[DFT-PBE] B2 GdZn: mass per unit volume = 7.880 g/cm^3, ⟨d_NN⟩ = 3.123 angstrom, cell length a = 3.607 angstrom, mean Gd-site bond distance (CN = 8) = 3.123 angstrom; vs experiment: density = 7.923 g/cm³ (CsCl type, powder, 302 K, X-ray diffraction), a = 3.618 Å (diffraction)
[r2SCAN+rVV10] GaBNSb (P3m1): mass per unit volume = 5.519 g/cm^3, ⟨d_NN⟩ = 2.183 angstrom, cell length a = 2.768 angstrom, c-axis length = 9.810 angstrom, mean Sb-site bond distance (CN = 9) = 2.909 angstrom
[DFT-PBE] InGa5Al2P8 (Cm): mass per unit volume = 3.691 g/cm^3, ⟨d_NN⟩ = 2.390 angstrom, cell length a = 26.73 angstrom, lattice parameter b = 3.923 angstrom, c-axis length = 6.790 angstrom, β angle of the conventional unit cell = 104.7 deg
[DFT-PBE] Ba2LaTaO6 (Amm2): mass per unit volume = 6.228 g/cm^3, ⟨d_NN⟩ = 2.164 angstrom, cell length a = 8.391 angstrom, lattice parameter b = 6.526 angstrom, c-axis length = 6.724 angstrom, mean La-site bond distance (CN = 6) = 2.393 angstrom
[DFT (LDA)] LiZn (P4/mmm): mass per unit volume = 4.568 g/cm^3, ⟨d_NN⟩ = 2.575 angstrom, cell length a = 2.983 angstrom, c-axis length = 2.954 angstrom, mean Li-site bond distance (CN = 14) = 2.746 angstrom
[DFT-PBE] SrPbNi4O6 (Cmmm): mass per unit volume = 6.272 g/cm^3, ⟨d_NN⟩ = 2.003 angstrom, cell length a = 3.769 angstrom, lattice parameter b = 11.53 angstrom, c-axis length = 7.625 angstrom, mean Ni-site bond distance (CN = 4) = 1.887 angstrom
[PBE+D3(BJ)] VSnTe4 (P3m1): mass per unit volume = 6.848 g/cm^3, ⟨d_NN⟩ = 2.828 angstrom, cell length a = 3.939 angstrom, c-axis length = 12.27 angstrom, mean Te-site bond distance (CN = 3) = 2.831 angstrom
[DFT-r2SCAN] cubic Ti3Sb: mass per unit volume = 6.242 g/cm^3, ⟨d_NN⟩ = 2.680 angstrom, cell length a = 5.207 angstrom, mean Sb-site bond distance (CN = 12) = 2.911 angstrom; vs experiment: a = 5.213 Å (single crystal, 300 K, single-crystal X-ray diffraction)
[rVV10] GaAlAsSb (R3m): mass per unit volume = 4.452 g/cm^3, ⟨d_NN⟩ = 2.554 angstrom, cell length a = 4.264 angstrom, c-axis length = 20.85 angstrom, mean As-site bond distance (CN = 4) = 2.561 angstrom
[DFT-PBE] Y2GaInN4 (I-4m2): mass per unit volume = 6.510 g/cm^3, ⟨d_NN⟩ = 2.193 angstrom, cell length a = 4.876 angstrom, c-axis length = 8.975 angstrom, mean Ga-site bond distance (CN = 6) = 2.318 angstrom
[DFT-PBEsol] rock-salt ZnO (Fm-3m), +2% uniaxial deformation along [110]: mass per unit volume = 6.875 g/cm^3, ⟨d_NN⟩ = 2.116 angstrom, minimum first-shell distance around O = 2.116 angstrom, longest O bond length in the first coordination shell = 2.156 angstrom, average transverse strain = -0.636 %; vs experiment: unstrained ZnO (rock salt, Fm-3m): density = 6.91 g/cm³
[DFT-PBEsol] FePt (R-3m): mass per unit volume = 15.44 g/cm^3, ⟨d_NN⟩ = 2.659 angstrom, cell length a = 2.686 angstrom, c-axis length = 12.96 angstrom, mean Pt-site bond distance (CN = 12) = 2.673 angstrom; vs experiment: FePt (P4/mmm): density = 15.5 g/cm³ (equiatomic permanent-magnet alloy)
[DFT-PBE] Cs2PbSnI6 (P4/mmm): mass per unit volume = 4.373 g/cm^3, ⟨d_NN⟩ = 3.424 angstrom, cell length a = 6.358 angstrom, c-axis length = 12.71 angstrom, mean I-site bond distance (CN = 2) = 3.179 angstrom
[DFT-PBEsol] BiFeO3 (R3c) (remark: not the ground state): mass per unit volume = 9.022 g/cm^3, ⟨d_NN⟩ = 2.030 angstrom, cell length a = 5.460 angstrom, c-axis length = 13.38 angstrom, mean Bi-site bond distance (CN = 6) = 2.403 angstrom; vs experiment: density = 8.38 g/cm³ (bulk), a = 5.571, c = 13.868 Å (rhombohedrally distorted perovskite, single crystal, 300 K, hexagonal setting, single-crystal X-ray diffraction)
[DFT-PBEsol] CrHfCN (P4/mmm): mass per unit volume = 10.26 g/cm^3, ⟨d_NN⟩ = 2.166 angstrom, cell length a = 3.063 angstrom, c-axis length = 4.426 angstrom, mean Hf-site bond distance (CN = 6) = 2.181 angstrom
[PBE+D3(BJ)] Al3B3N4Sb2 (Amm2): mass per unit volume = 4.228 g/cm^3, ⟨d_NN⟩ = 1.680 angstrom, cell length a = 5.714 angstrom, lattice parameter b = 3.038 angstrom, c-axis length = 18.69 angstrom, mean Sb-site bond distance (CN = 2) = 2.280 angstrom
[DFT-PBEsol] YIn2AlN4 (Pm): mass per unit volume = 5.723 g/cm^3, ⟨d_NN⟩ = 2.039 angstrom, cell length a = 5.441 angstrom, lattice parameter b = 3.474 angstrom, c-axis length = 6.163 angstrom, β angle of the conventional unit cell = 90.64 deg
[DFT-PBEsol] LiInS2 (P3m1): mass per unit volume = 3.431 g/cm^3, ⟨d_NN⟩ = 2.400 angstrom, cell length a = 3.981 angstrom, c-axis length = 6.555 angstrom, mean In-site bond distance (CN = 4) = 2.499 angstrom; vs experiment: LiInS2 (orthorhombic, Pna21): density = 3.54 g/cm³
[DFT-PBE] Sb3AlB2P6 (P31m): mass per unit volume = 4.093 g/cm^3, ⟨d_NN⟩ = 2.221 angstrom, cell length a = 6.246 angstrom, c-axis length = 7.201 angstrom, mean Sb-site bond distance (CN = 4) = 2.792 angstrom
[DFT-PBE] τ-AlMn (P4/mmm): mass per unit volume = 5.145 g/cm^3, ⟨d_NN⟩ = 2.615 angstrom, cell length a = 2.749 angstrom, c-axis length = 3.498 angstrom, mean Al-site bond distance (CN = 8) = 2.615 angstrom; vs experiment: a = 2.77, c = 3.54 Å (τ, tetragonally distorted CsCl type); AlMn (τ (L1_0), P4/mmm): density = 5.2 g/cm³
[DFT-PBEsol] ScLi2 (I4/mmm): mass per unit volume = 1.639 g/cm^3, ⟨d_NN⟩ = 2.863 angstrom, cell length a = 3.408 angstrom, c-axis length = 10.27 angstrom, mean Li-site bond distance (CN = 10) = 2.996 angstrom
[DFT-PBE] In3P2Sb (C222): mass per unit volume = 4.948 g/cm^3, ⟨d_NN⟩ = 2.641 angstrom, cell length a = 6.178 angstrom, lattice parameter b = 18.51 angstrom, c-axis length = 6.199 angstrom
[rev-vdW-DF2] Sn4SSe2Te (Pm): mass per unit volume = 5.850 g/cm^3, ⟨d_NN⟩ = 2.765 angstrom, cell length a = 4.582 angstrom, lattice parameter b = 4.215 angstrom, c-axis length = 11.65 angstrom, β angle of the conventional unit cell = 90.00 deg
[DFT-PBEsol] CuAu-type In0.5Ga0.5As: mass per unit volume = 5.465 g/cm^3, ⟨d_NN⟩ = 2.514 angstrom, cell length a = 4.148 angstrom, c-axis length = 5.904 angstrom, mean As-site bond distance (CN = 4) = 2.547 angstrom